Simulation summary

## rhombohedral lithium indium oxide LiInO2 (space group R-3m, no. 166)
PBEsol results
C33: 143.5 GPa
C44: 33.86 GPa
ν (Hill average): 0.295
vL (polycrystal): 5.329 km/s
transverse sound velocity vt of the polycrystalline aggregate: 2.874 km/s
Debye temperature from elastic wave velocities: 431.0 K

## hexagonal chromium iron arsenide CrFeAs (space group P-62m, no. 189)
AM05 results
remark: not the ground state
density of states within about 0.2 eV of the Fermi energy: 1.119 states/eV per atom
DOS spin polarization near EF: 30.79 %
largest local magnetic moment (spin contribution): 2.346 μB
measured: ordered moment = 1.11 μB (single crystal, for Cr, 2.5 K, single-crystal neutron diffraction)

## orthorhombic cadmium cobalt fluoride CdCoF4 (space group Cmmm, no. 65), applied [001]–[100] shear of +3%
PBE results
calculated energy gap: 0.74 eV

## hexagonal barium manganese sulfide BaMnS3 (space group P63/mmc, no. 194)
PET-OMat-S (machine-learned potential) results
minimum optical phonon frequency ω_min at the Γ point (imaginary modes negative): 44.40 cm-1

## hexagonal titanium tin sulfide TiSnS4 (space group P-6m2, no. 187)
optB88-vdW results
density of states within about 0.2 eV of the Fermi energy: 0.527 states/eV per atom

## orthorhombic manganese iron germanide Mn5FeGe2 (space group Amm2, no. 38)
SevenNet-0 (machine-learned potential) results
E_f: -0.09 eV atom⁻¹

## Sr2VSnS6 (space group P-3m1)
LAK results
net spin moment: 0.10 μ_B/atom

## tetragonal barium calcium lead oxide BaCaPb2O6 (space group P4/mmm, no. 123)
PBEsol results
minimum optical phonon frequency ω_min at the Γ point (imaginary modes negative): -205.1 cm-1

## rhombohedral Nb-Mo compound NbMo (space group R-3m, no. 166)
WC results
density of states within about 0.2 eV of the Fermi energy: 0.902 states/eV per atom

## ScAl3O6 (space group R-3)
SevenNet-l3i5 (machine-learned potential) results
bulk modulus B: 176 GPa

## luzonite Ga3AlAs4 (space group P-43m), at 2 GPa
PBEsol results
average volume per atom: 22.1 Å3/atom

## rhombohedral indium aluminum oxide InAlO3 (space group R3c, no. 161)
RPBE results
effective mass of electrons: 0.29 m_0